HfSSe (space group P2₁/m, monoclinic)
functional: PET-OMat-S+D3(BJ) (machine-learned potential)
mean atomic volume: 23.1 Å³/atom

Ti4Co5Cu (space group P4/mmm)
functional: r²SCAN
mean atomic volume: 12.4 Å³/atom

Nb3Ti3Ge2Si (space group P-62m)
functional: r²SCAN
mean atomic volume: 16.2 Å³/atom

CaY₂Ru (space group P4/mmm, tetragonal)
functional: GGA-PBEsol
mean atomic volume: 27.3 Å³/atom

Ta4Ir (space group I4/m)
functional: PET-MAD-S 1.6 (machine-learned potential)
mean atomic volume: 17.1 Å³/atom

Fe₄Co₃Pd (space group I4/mmm, tetragonal)
functional: r²SCAN
remark: doubtful: it relaxed to a cell whose proportions differ from the given one's by over 8%
mean atomic volume: 12.1 Å³/atom

rhombohedral Sb (space group R-3m)
functional: r²SCAN
mean atomic volume: 31.7 Å³/atom
measured: volume = 29.96 Å³/atom (4 K, diffraction)

Rb4I7Cl (space group Amm2)
functional: MACE-MPA-0 (machine-learned potential)
mean atomic volume: 55.9 Å³/atom